trigonal Mg2ZnO3 in P-3m1, No. 164, -1% [0001] uniaxial strain by GW (G0W0@PBE) -> computed energy gap 5.10 eV
Ta3CrSe8, freestanding sheet by HSE06 -> computed energy gap 0.00 eV
CdTe, -1.2% [110] uniaxial strain by PBE0 -> computed energy gap 1.93 eV; vs experiment: CdTe (F-43m): band gap 1.4 eV (p-type electrode)
monoclinic Zr2TiGeO8 in Cm, No. 8 by PBEsol -> computed energy gap 3.21 eV
orthorhombic Pb2AsVO6 in Amm2, No. 38 by HSEsol -> computed energy gap 2.05 eV
CdZnSe2 in P3m1, +4.5% shear strain between [1-100] and [0001] by HSE06@PBE -> computed energy gap 1.58 eV; vs experiment: unstrained CdZnSe2 (alloy, F-43m): band gap 2.1 eV (experimental value quoted from Adachi's 2009 compilation)
AlGaO3 in Pnma, on the lattice of ScGaO3 by PBEsol -> computed energy gap 1.87 eV; vs experiment: AlGaO3 (alloy, R-3c): band gap 6.45 eV (film, XPS energy-loss onset)
orthorhombic Sc3GaAl2N6 in Amm2, No. 38, +2.4% biaxial strain parallel to (100), zero out-of-plane strain by r²SCAN -> computed energy gap 1.80 eV
WMo7 in P2/m by PW91 -> computed energy gap 0.00 eV
Re2AgGa in P4/mmm, at 2 GPa by BLYP -> computed energy gap 0.00 eV
orthorhombic BaCdOS in Cmcm, No. 63 by r²SCAN -> computed energy gap 2.21 eV
trigonal FeNi2O3 in P-3m1, No. 164, under biaxial strain of +0.8% in the (10-10) plane by vdW-DF-C09 (remark: not the ground state) -> computed energy gap 0.00 eV
monoclinic ordered Hf0.25Ti0.75O2 in Cm, No. 8 by r2SCAN+rVV10 -> computed energy gap 3.33 eV
Be2YN2Cl in P-6m2, +0.8% biaxial strain in the (0001) plane by LDA -> computed energy gap 1.08 eV
trigonal AuScSe2 in P3m1, No. 156, at the lattice parameters of AuInSe2 by PBE -> computed energy gap 0.25 eV
chalcopyrite AgInS2 in I-42d, No. 122 by SCAN -> computed energy gap 0.73 eV; vs experiment: band gap 1.9 eV (chalcopyrite, 298 K, low-temperature form)
tetragonal Pb2HfTiO6 in P4mm, No. 99 by GW (G0W0@PBE) -> computed energy gap 3.54 eV
orthorhombic TiIrGe2 in Pmn21, No. 31 by PBE -> computed energy gap 0.00 eV
Hf2CN in Pmmn, -2.4% biaxial strain in the (100) plane by r²SCAN -> computed energy gap 0.00 eV
tetragonal BaPbSn2O6 in P4/mmm, No. 123 by PBEsol -> computed energy gap 1.13 eV
triclinic K2Si4O9 in P-1, No. 2, -2.4% [100] uniaxial strain, lateral dimensions fixed by PBE -> computed energy gap 4.75 eV
trigonal InBNAs in P3m1, No. 156 by LDA -> computed energy gap 0.00 eV
ZrSnS4 in P3m1, on the lattice of TiSnS4 by HSE06 -> computed energy gap 1.38 eV
rhombohedral ordered RuGe0.25Si0.75 in R3, No. 146, under biaxial strain of -3% in the (0001) plane by HSE06@PBE (remark: doubtful: the step to a band edge, which was taken from another method's bands, may not hold here) -> computed energy gap 0.24 eV
rhombohedral ordered Mg0.75Zn0.25Se in R-3m, No. 166 by PBEsol -> computed energy gap 0.83 eV
L11 PtCu, +1% [0001] uniaxial strain by LDA (VWN) -> computed energy gap 0.00 eV
TiVMoN3 in P3m1, at 6 GPa by LDA -> computed energy gap 0.00 eV
trigonal RuCoNiAl6 in P3m1, No. 156 by SCAN -> computed energy gap 0.00 eV
orthorhombic In3AlSb3As in Pmmm, No. 47 by r2SCAN+D3(BJ) -> computed energy gap 0.00 eV
Sn3GeO4 in Cm by rev-vdW-DF2 -> computed energy gap 1.37 eV
rhombohedral ordered In0.5Al0.5N in R-3m, No. 166 by PBEsol -> computed energy gap 1.93 eV; vs experiment: In0.5Al0.5N (alloy, wurtzite, P63mc): optical gap 2.56 eV (film, sputtered on sapphire, degenerate n-type 10^20-10^21 cm-3, Burstein-Moss shifted)
ScAgSe2 in P212121 by PBEsol -> computed energy gap 0.56 eV